Calculated properties

CaIrO3 (space group Cmcm)
functional: AM05
c33: 353 GPa
c44: 60.9 GPa
c66: 57.9 GPa

MoPt2-type VPt2
functional: r²SCAN
local spin moment on V: 1.13 μB

wurtz-kesterite Li2ZnSnSe4
functional: LDA
volume per atom: 23 Å^3/atom
experimental value: volume 24.45 Å³/atom (296 K, diffraction)

CeRh3 (space group Pm-3m, No. 221)
functional: PET-OMATPES (a learned potential that was trained on r²SCAN), at its own relaxed structure and not DFT's
volume per atom: 16 Å^3/atom
experimental value: volume 16.28 Å³/atom (diffraction)

SrGe2 (strontium digermanide) (space group P-3m1, No. 164)
functional: SCAN
E_form: -0.6 eV/atom

Na2ZnGe2S6 (space group Cc, No. 9)
functional: BEEF-vdW
unit-cell parameter a: 7.391 Å
cell parameter along the b axis: 12.581 Å
lattice parameter c: 11.746 Å
lattice angle β: 101.07 deg

TlGaTe2 (thallium gallium ditelluride) (space group I4/mcm, No. 140)
functional: LAK
E_form: -0.5 eV/atom

corundum-type V2O3 (space group R-3c)
functional: PBE0
volume per atom: 10 Å^3/atom
experimental value: volume 9.86 Å³/atom (diffraction)